Simulation summary

cubic InTlK2 (F-43m) by DFT-PBE → density of states N(E) averaged over approximately E_F ± 0.2 eV 0.258 states/eV per atom, average v_F 5.494 10⁵ m/s
titanite-type MnSi2O5, Al substitutional on Si (AlSi) (4-fold site), 1/8 substitution by DFT-PBEsol → ΔE_sub 0.08 eV
tetragonal NiFe4 (I4/mmm) by DFT-PBE (remark: doubtful) → density of states N(E) averaged over approximately E_F ± 0.2 eV 1.035 states/eV per atom
SiP, neutral P vacancy (site 1 of 3) in a sheet, 36-atom cell by DFT-PBEsol (remark: doubtful: the k-mesh, or the interpolation on it, may be too coarse) → WF 5.11 eV
trigonal ZnCd2Te3 (P3m1), (11-20) surface plane, t_film = 6.8 Å by HSE06@PBE → calculated energy gap 2.20 eV
monoclinic GaSb3SeTe5 (Pm) by DFT-PBE → ΔE_f -0.16 eV per atom
bcc molybdenum by DFT-PBEsol → length of lattice vector a 3.129 Å; vs measured: a = 3.14 Å (bcc, 298 K)
hexagonal Sn3Sc (P63/mmc), (0001) surface plane, t_film = 11.3 Å by r2SCAN+SOC → density of states N(E) averaged over approximately E_F ± 0.2 eV 0.680 states/eV per atom
triclinic TeSe5 (P1), Bi substitutional on Se (BiSe) (site 3 of 5), 1/25 substitution by DFT-PBEsol → length of lattice vector a 4.111 Å, length of lattice vector b 6.677 Å, c 6.720 Å, volumetric strain based on volume per atom 1.085 %
zinc-blende gallium mononitride, Sn substitutional on N (SnN), 1/27 substitution by PET-OMat-S (machine-learned potential) → ΔE_sub 7.82 eV
TiNb3Al2C2 (P3m1), N substituting for C (next to 6 Nb), 1 in 8 by DFT (LDA) → density of states N(E) averaged over approximately E_F ± 0.4 eV 0.365 states/eV per atom
MnP-type nickel monogermanide by DFT-PBE → length of lattice vector a 5.395 Å, length of lattice vector b 3.477 Å, c 5.840 Å, crystallographic density D_x 7.963 g/cm³, nearest-neighbor distance averaged over all atoms 2.353 Å, minimum interatomic distance 2.353 Å; vs measured: a = 5.4, b = 3.45, c = 5.85 Å (powder, X-ray diffraction, on the paper's own axes)
B1 lithium chloride, (0 0 1) surface plane, t_film = 15.4 Å by DFT (LDA) (remark: doubtful: it includes the strain energy of another functional's geometry) → surface energy per unit area 0.31 J/m²
cubic tungstia (Pm-3m) by CHGNet 0.3.0 (machine-learned potential) → volume per atom 14.4 Å³/atom; vs measured: WO3 (P21/c): volume = 13.22 Å³/atom (diffraction)
rhombohedral Al5Ni2 (R-3m), (11-20) surface plane, t_film = 4.2 Å by DFT (LDA) → WF 4.62 eV
4H-germanium (P63/mmc), (0001) surface plane, H-passivated thin film, t = 13.4 Å by revPBE → electron affinity χ 4.11 eV